According to r2SCAN, La$_8$Co$_2$C (C2/m, no. 12) has a volume of 30.1 Å³ per atom.

According to r2SCAN, Ge$_2$As$_2$O$_7$ (P-1, no. 2) has a volume of 16.1 Å³ per atom.

According to r2SCAN, MgHfCo$_4$ (F-43m, no. 216) has a volume of 13.3 Å³ per atom.

At the r2SCAN level, K3Eu(PO4)2 (P21/m) shows a volume of 14.2 Å³ per atom. Experiment gives it a volume of 14.08 Å³/atom (diffraction).

At the r2SCAN+rVV10 level, PbSe (lead selenide) (Cmcm, no. 63) shows a volume of 28.4 Å³ per atom. Experimentally, PbSe (Fm-3m) has a volume of 28.71 Å³/atom (diffraction).

At the r2SCAN+rVV10 level, CsPaPt$_2$Sb$_2$ (P-3m1, no. 164) shows a volume of 28.7 Å³ per atom.

At the r2SCAN+U+rVV10 level, Rb2CaNiBr6 (Fm-3m) shows a volume of 31.0 Å³ per atom.

At the r2SCAN level, FeB$_2$ (iron diboride) (P6$_3$/mmc, no. 194) shows a volume of 7.6 Å³ per atom. Experimentally, FeB2 (P6/mmm) has a volume of 8.12 Å³/atom (diffraction).

According to r2SCAN, Rb$_2$HPO$_3$ (Pnma, no. 62) has a volume of 18.0 Å³ per atom.

At the r2SCAN level, Cu$_5$Au$_2$Zn$_5$ (C2/m, no. 12) shows a volume of 13.4 Å³ per atom.

According to r2SCAN+rVV10, Ba8PtZn2 (C2/m) has a volume of 50.5 Å³ per atom.

According to r2SCAN, La2PtSi (Amm2) has a volume of 25.9 Å³ per atom.

According to r2SCAN+rVV10, FrNaS (P4/nmm) has a volume of 30.6 Å³ per atom.

At the r2SCAN level, ScTi2Pt9 (P4/mmm) shows a volume of 15.3 Å³ per atom.

According to r2SCAN, Rb$_2$TiF$_8$ (C2/m, no. 12) has a volume of 17.9 Å³ per atom.

At the r2SCAN level, MoPt$_{12}$Ga$_3$ (P4/mmm, no. 123) shows a volume of 15.1 Å³ per atom.